First-principles data

Formula & Symmetry & System & Theory & Remark & Result & measured \\
\hline
HfVO$_{4}$ (hafnium vanadium oxide) & Pmn2$_{1}$ & - & PBEsol+U & - & theoretical widest gap in the density of states around E$_{F}$ 1.594 eV; theoretical E$_{LUMO}$ − E$_{HOMO}$ 1.594 eV & - \\
hexagonal gadolinium(III) oxide(0001) & - & t$_{film}$ = 17.9 Å & GGA-PBE & - & theoretical band gap 2.95 eV & bulk Gd2O3 (Ia-3): band gap = 5.4 eV (at an unstated temperature) \\
BeZnSe2 & I-42d & - & GGA-PBE & - & theoretical widest gap in the density of states around E$_{F}$ 2.417 eV; theoretical E$_{LUMO}$ − E$_{HOMO}$ 2.417 eV & - \\
CoAl (cobalt aluminide) & - & thin (110)-oriented layer, ~8 Å thick, outermost Al replaced by Pt & GGA-PBE & - & N(E) within ~0.2 eV of E$_{F}$ 1.254 states/eV per atom; spin polarization near the Fermi level -67.23 %; maximum local spin moment 1.874 μ_B & - \\
Hf$_{3}$Si$_{2}$ (hafnium silicide) & P4/mbm & (100)-oriented surface, t$_{film}$ = 14.0 Å & DFT-LDA & doubtful: it includes the strain energy of another functional's geometry & E$_{surf}$ 2.68 J/m² & - \\
ordered Cs$_{0.5}$K$_{0.5}$HF$_{2}$ & I422 & biaxially strained by -1.5% in the (001) plane & r2SCAN meta-GGA & - & theoretical widest gap in the density of states around E$_{F}$ 7.274 eV; theoretical E$_{LUMO}$ − E$_{HOMO}$ 7.274 eV & - \\
TiSn$_{3}$S$_{7}$Se & - & neutral tin vacancy defect (next to 5 S and 1 Se) in a sheet, 36 atoms/cell & r2SCAN meta-GGA & - & thickness between the outermost atoms 3.485 Å; mean outward relaxation of the nearest neighbours around the defect -0.028 Å; largest host-atom relaxation distance 1.157 Å & - \\
black arsenic & - & free-standing 2D crystal, 5 layers thick & optB88-vdW & - & electron affinity χ 4.39 eV & - \\
Ge7C & P-43m & neutral Ge vacancy (next to 4 Ge), 32-atom cell & GGA-PBE & - & N(E) within ~0.4 eV of E$_{F}$ 0.259 states/eV per atom & - \\
Si$_{2}$GeN$_{4}$ & P1 & antimony-on-germanium substitution (site 2 of 4), 1 of 4 replaced & r2SCAN meta-GGA & doubtful: it includes the strain energy of another functional's geometry & ΔE$_{sub}$ 4.06 eV & - \\
NbMo5 & Cmmm & - & PET-OMAD-S (machine-learned potential) & - & average volume per atom 15.7 Å3/atom & - \\
ordered Ta$_{0.5}$Nb$_{0.5}$WS$_{4}$ & - & free-standing 2D crystal & WC & - & work function φ 5.91 eV & - \\